Simulation summary

1. Nb8Rh (space group Fmmm): r2SCAN volume 17.4 Å³/atom
2. downeyite (SeO2), pressure: 1.5 GPa: PET-OMat-S+D3(BJ) (machine-learned potential) volume 14.3 Å³/atom; vs measured: SeO2 (P42/mbc) at ambient pressure: volume 14.75 Å³/atom (286 K, diffraction)